Benchmark for Na2SrV3O9 (P21/c)

### Volume
| source | value | notes |
|---|---|---|
| lab | 13.54 Å³/atom | diffraction |
| r²SCAN+U | 13.41 Å³/atom | calculated |